First-principles data

## PbCdO2 in P4mm, at 1.5 GPa
HSE06@PBE results
calculated minimum direct band gap: 2.829 eV

## CoF2 in P4_2/mnm
HSE03 results
calculated minimum direct band gap: 4.743 eV
maximum atom-resolved spin moment: 2.781 Bohr magnetons
experiment: ordered moment = 2.57 μB (rutile, powder, for Co, neutron diffraction)

## VTaO5 in C2/m
PBE+U results
calculated minimum direct band gap: 1.163 eV

## ordered Cd0.5Zn0.5Al2O4 in Cm, +3.38% shear strain between [010] and [100]
HSE06@PBE results
calculated minimum direct band gap: 3.698 eV

## Mg2PbSeTe2 in Imm2, -1% uniaxial strain along [010]
BLYP+D3 results
calculated minimum direct band gap: 1.875 eV

## monoclinic NaOH, +2.25% biaxial strain in the (010) plane
HSE06@PBE results
calculated minimum direct band gap: 4.660 eV

## cubic K2SiF6 in Fm-3m, +3% biaxial strain in the (001) plane
GGA-PBEsol results
calculated minimum direct band gap: 6.916 eV
experiment: unstrained K2SiF6 (Fm-3m): optical gap = 9.6 eV (powder, 7.3 K, exciton peak in synchrotron VUV luminescence excitation spectrum)

## ordered W0.5Mo0.5Te2 in P-6m2
GW (G₀W₀@PBE) results
calculated minimum direct band gap: 1.187 eV

## famatinite-type Ga0.75Al0.25As, +3% uniaxial strain along [100]
rev-vdW-DF2 results
calculated minimum direct band gap: 0.494 eV
experiment: Ga0.75Al0.25As (alloy, F-43m): band gap = 1.81 eV (film, 300 K, direct, reflectivity)

## ZB InP, +2.4% biaxial strain in the (001) plane, other dimensions held
GGA-PBE results
calculated minimum direct band gap: 0.329 eV
experiment: unstrained InP (sphalerite, F-43m): band gap = 1.35 eV (at Γ)

## SrCd2P2 in P-3m1
GGA-PBE results
calculated minimum direct band gap: 0.874 eV
experiment: band gap = 1.29 eV (a direct gap, at 298 K, by photoluminescence, on a powder)

## AlGaInSb3 in Imm2, -0.5% uniaxial strain along [001]
HSE06@PBE results
calculated minimum direct band gap: 0.875 eV